With rev-vdW-DF2, we obtain for a nanosheet of orthorhombic germanium selenide (2 layers thick) (remark: doubtful) an energy of cleavage of 0.48 J/m².
Calculations on trigonal CoNiCu intermetallic [P3m1] with PBEsol yield a formation energy from the elements of 0.06 eV per atom.
With PBEsol, we obtain for a monoclinic Zn₆TeS₂Se₃(100) slab [C2] (11.9-Å-thick slab) an ionization potential (IP) of 5.48 eV.
With PBE, we obtain for a trigonal tantalum molybdenum nitride TaMoN₂(101̄0) slab [P3̄m1] (5.0-Å-thick slab) (remark: doubtful) a N(E) within ~0.2 eV of E_F of 0.337 states/eV per atom.
With PBEsol, we obtain for the Zn_Fe defect (site 3 of 4) in tetragonal Fe₇Co₄Ni₃ intermetallic [P4/mmm] (dopant: Zn, 14.3%) a N(E) within ~0.4 eV of E_F of 0.943 states/eV per atom, a spin polarisation near the Fermi level of -62.80 %, a M_tot per cell of 24.83 Bohr magnetons and a largest atomic spin magnetic moment of 2.764 Bohr magnetons.
Calculations on the (11-20) surface of CdScInO4 [R3m] (5.2 Å film) with HSE06+D3(BJ) yield a theoretical bandgap energy of 2.62 eV.
Calculations on orthorhombic barium copper oxide Ba₂CuO₃ [Immm] with PET-OMat-S (machine-learned potential) yield a volume of 17.6 Å3/atom.
With r2SCAN+rVV10, we obtain for 4H-tin disulfide (remark: doubtful: it includes the strain energy of another functional's geometry) a formation energy from the elements of -0.59 eV per atom. Measurements on SnS2 (berndtite, P-3m1) find a formation enthalpy of -149.8 kJ/mol (298 K).
Calculations on the V_Si× defect (site 1 of 3) in monoclinic ordered Ge₁.₅Si₁.₅N₄ [Cc] (28 atoms per supercell) with PBE yield a M_tot per cell of 4 Bohr magnetons and a largest atomic spin magnetic moment of 0.613 Bohr magnetons.
Calculations on a sheet of VS2 [R-3m] (1 layer) with PBE+D3(BJ) yield a mean nearest-neighbour distance of 2.338 angstrom, a thickness between the outermost atoms of 2.955 angstrom and a cell parameter a of 3.138 angstrom.
With r2SCAN, we obtain for hexagonal LuThAl₆ intermetallic [P6̄m2] a N(E) within ~0.4 eV of E_F of 0.286 states/eV per atom, a G_VRH of 49.73 GPa, a Hill-averaged Young's modulus of 124.6 GPa, a Poisson's ratio (Voigt–Reuss–Hill average) of 0.253, a v_L (polycrystal) of 5.050 km/s and a polycrystalline shear wave velocity of 2.903 km/s.
Calculations on AlGaN2 [P-4m2] with PBEsol yield a formation energy from the elements of -1.01 eV per atom.
Calculations on a sheet of beta-GaS [P63/mmc] (2 layers) with LDA yield an energy of cleavage of 0.14 J/m².
With r2SCAN, we obtain for the (11-20) surface of Al2PAs [R-3m] (9.1 Å film) (remark: doubtful: it includes the strain energy of another functional's geometry) a γ_surf of 0.89 J/m².
Calculations on the (100) surface of HgTe [I-4m2] (14.7 Å film) with r2SCAN+rVV10 (remark: doubtful: it includes the strain energy of another functional's geometry) yield a γ_surf of 0.25 J/m².
With MACE-MPA-0 (machine-learned potential), we obtain for rhombohedral cerium titanium sulfide CeTiS₂ [R3̄m] a formation energy from the elements of -1.61 eV per atom.
With LDA, we obtain for orthorhombic AuIn₂Ag₂ intermetallic [Fmm2] a N(E) within ~0.4 eV of E_F of 0.280 states/eV per atom.
With PBE, we obtain for Sb2Se25 [C2] (far pair) (remark: doubtful: it includes the strain energy of another functional's geometry) a pair interaction energy E_int (negative values indicate attraction) of -0.115 eV.
Calculations on a (110)-oriented surface of tetragonal Ta₂WRu intermetallic [P4/mmm] (4.5-Å-thick slab) with r2SCAN+SOC (remark: doubtful: it includes the strain energy of another functional's geometry) yield a γ_surf of 2.92 J/m².
Calculations on an anatase-type zirconium dioxide(001) slab [I4₁/amd] (8.0-Å-thick slab) with PBEsol yield a γ_surf of 1.22 J/m². When ZrO2 (monoclinic, P21/c) is measured, the mean surface energy is 2.9 J/m² (surface enthalpy, hydrated surface, averaged over facets, calorimetry on nanoparticles).
With PBE, we obtain for a nanosheet of ordered In₀.₅Al₀.₅Se an ionization potential (IP) of 5.74 eV.
Calculations on a rhombohedral PbSnSSe(112̄0) slab [R3m] (8.4-Å-thick slab) with LDA yield an ionization potential (IP) of 4.59 eV.
Calculations on the N_C defect (site 1 of 5) in monoclinic Ti₂Si₃C₅ [Cm] (site fraction 1/15) with MACE-MPA-0 (machine-learned potential) yield a substitution energy of -2.69 eV.
Calculations on the (100) surface of ZrCuInBi [P4/nmm] (4.2 Å film) with PBE yield a mean nearest-neighbour distance of 2.753 angstrom, a slab thickness between the outermost nuclei of 4.616 angstrom and a shortest nearest-neighbor distance of 2.728 angstrom.
Calculations on a sheet of SiSSe [P3m1] (1 layer) with HSE03 yield a theoretical bandgap energy of 1.18 eV.
Calculations on monoclinic ordered Sb₂Se₁.₅Te₁.₅ [Pm] with PBE+D3(BJ) yield an effective mass of electrons of 0.26 mₑ.
With HSE03, we obtain for InTe [I4/mcm] a theoretical bandgap energy of 0.00 eV. In experiments on it, the band gap is 0.4 eV (tetragonal TlSe-type, 77 K, scanning tunnelling spectroscopy).
Calculations on a wurtzite aluminum arsenide(101̄0) slab [P6₃mc] (14.0-Å-thick slab) with r2SCAN yield an electron affinity of 3.76 eV. When AlAs (zincblende, F-43m) is measured, the electron affinity is 3.5 eV (298 K).
With r2SCAN, we obtain for the O_N defect (next to 3 Hf, 2 Ti and 1 Zr) in monoclinic ordered Hf₀.₅Zr₀.₂₅Ti₀.₂₅N [P2/m] (dopant: O, 25%) a cell parameter a of 5.486 angstrom, a lattice parameter b of 3.194 angstrom, a c-axis lattice parameter of 5.483 angstrom, an average distance from the impurity site to the 6 nearest atoms of 2.344 angstrom and a change in cell volume per atom of 1.003 %.
Calculations on a nanosheet of monoclinic MoSeTe [Cm] (3 layers thick) with PBE+D3(BJ) yield an energy of cleavage of 0.57 J/m².
With PET-OMat-S (machine-learned potential), we obtain for the V_Si× defect in EuGe2-type barium disilicide (54-atom supercell, Si-rich conditions) an E_form of 0.69 eV.
With HSE06@PBE, we obtain for the (001) surface of HfGeO4 [I41/a] (10.4 Å film) a theoretical min. direct gap of 5.803 eV.